Volume, by material and method

### Er2Mo3O10(SeO3)2·H2O (P21/m)
| source | value | notes |
|---|---|---|
| expt. | 12.89 Å³/atom | 293 K, diffraction |
| r²SCAN | 12.87 Å³/atom | calculated |

### Li2In2SiS6 (Cc)
| source | value | notes |
|---|---|---|
| expt. | 21.87 Å³/atom | 296 K, diffraction |
| GGA-PBEsol | 21.64 Å³/atom | calculated |
| LDA | 20.68 Å³/atom | calculated |
| r²SCAN | 22.34 Å³/atom | calculated |

### C5H6N2O3 (P21/c)
| source | value | notes |
|---|---|---|
| expt. | 9.71 Å³/atom | 120 K, diffraction |
| expt. | 10.01 Å³/atom | 296 K, diffraction |
| expt. | 10.14 Å³/atom | 290 K, diffraction |
| r2SCAN+rVV10 | 9.04 Å³/atom | calculated |

### C5H4CoNO3P (P21/c)
| source | value | notes |
|---|---|---|
| expt. | 10.99 Å³/atom | 173 K, diffraction |
| r2SCAN+rVV10 | 10.51 Å³/atom | calculated |

### pyrite-type NiAs2 (Pa-3)
| source | value | notes |
|---|---|---|
| expt. | 16.01 Å³/atom | diffraction |
| GGA-PBEsol | 15.52 Å³/atom | calculated |
| GGA-PBE | 16.23 Å³/atom | calculated |
| r²SCAN | 15.84 Å³/atom | calculated |

### BaY2Si3O10 (P21/m)
| source | value | notes |
|---|---|---|
| expt. | 13.51 Å³/atom | 293 K, diffraction |
| PBE0 | 13.62 Å³/atom | calculated |
| r²SCAN | 13.59 Å³/atom | calculated |
| HSE | 13.63 Å³/atom | calculated |

### KNaTe (Pnma)
| source | value | notes |
|---|---|---|
| expt. | 33.78 Å³/atom | diffraction |
| GGA-PBEsol | 33.03 Å³/atom | calculated |
| r2SCAN+rVV10 | 33.19 Å³/atom | calculated |
| HSE | 33.99 Å³/atom | calculated |

### Li2GeF6 (P321)
| source | value | notes |
|---|---|---|
| expt. | 10.48 Å³/atom | diffraction |
| PET-MAD-S 1.6 (machine-learned potential) | 10.22 Å³/atom | calculated |
| r²SCAN | 10.26 Å³/atom | calculated |
| GGA-PBEsol | 10.53 Å³/atom | calculated |